| compound | symmetry | system | functional | remark | result | experimental value |
|---|---|---|---|---|---|---|
| In3Ag5O4 | No. 12 | - | PBEsol | - | average DOS within approximately ±0.4 eV of the Fermi level 0.229 states/eV per atom | - |
| AgCu2Al | No. 65 | - | PBE | - | E_form -0.07 eV/atom | - |
| lead selenide | - | nanosheet, at the lattice parameters of SnSe | LDA | - | calculated band-gap energy 0.97 eV | - |
| Ti3C2Si | No. 194 | biaxial ε∥ = +1.6%, (0001) plane | MACE-MPA-0 (machine-learned potential) | - | volume 12.3 A^3/atom | unstrained Ti3C2Si (P63/mmc): volume = 12.06 Å³/atom (diffraction) |
| TiMo | No. 65 | - | PBE | - | volume 15.9 A^3/atom | - |
| Cd3InAlO6 | No. 160 | - | RPBE | doubtful: it includes the strain energy of another functional's geometry | E_form -1.51 eV/atom | - |
| HfZr2Cr | No. 47 | - | PBEsol | - | volume 19.2 A^3/atom | - |
| TiW | No. 65 | +3.6% shear, axes [010] and [100] | PET-MAD-S 1.6 (machine-learned potential) | - | strain energy 5.210 meV per atom; τ 2.901 GPa | - |